Simulation summary

r²SCAN predicts that PtCd<sub>3</sub>Zn (Cmme) has a D<sub>calc</sub> of 8.74 g cm⁻³, a formation energy with respect to competing phases of 26 meV per atom, a cohesion energy of 2.34 eV per atom and a DOS at the Fermi level of 0.21 per eV per atom.
r2SCAN+U gives RbCoF<sub>4</sub> (Cm) (remark: the magnetic order is undecided) a maximum local magnetic moment of 3.08 μB, a μ<sub>0M</sub> of 0.17 T and an energy of the lowest non-ferromagnetic order relative to the ferromagnetic state of -78 meV per magnetic atom.
r2SCAN+rVV10 gives CaThI<sub>4</sub> (P3m1) a first-stage gravimetric iodine release capacity of 32.6 %.
r²SCAN gives MnGa2As3 (Imm2) a magnetic moment per atom of 0.67 μB per atom.
HSE predicts that HgGa2O2Se2 (P21) has a calculated band-gap energy of 1.26 eV.
r²SCAN predicts that RbAg<sub>4</sub>Sb<sub>2</sub> (R-3m) has an enthalpy of formation of -0.18 eV per atom.
GGA-PBE gives TlSbBr<sub>4</sub> (P2/c) a magnetic moment per atom of 0.00 μB per atom.
r2SCANh gives BeO (F-43m) a calculated band-gap energy of 8.69 eV. As measured, BeO (P63mc) has a band gap of 10.6 eV.
TASK gives Li<sub>4</sub>TiO<sub>4</sub> (Cmcm) a calculated energy difference ΔE<sub>g</sub> between the smallest direct and fundamental band gaps in TASK of 0.00 eV.
DD-r2SCANH with spin-orbit coupling gives Bi2Si2O7 (P-1) a DD-r2SCANH minimum direct gap minus fundamental gap of 0.17 eV.
r2SCAN+rVV10 gives SiAs2 (P-421m) an enthalpy of formation of -0.07 eV per atom. As measured, SiAs2 (Pbam) has a formation enthalpy of -11.1 kJ/mol (298 K, direct synthesis drop calorimetry).
r²SCAN gives NiTi<sub>5</sub>N<sub>3</sub> (P4/mmm) a mean atomic volume of 11.3 Å3/atom.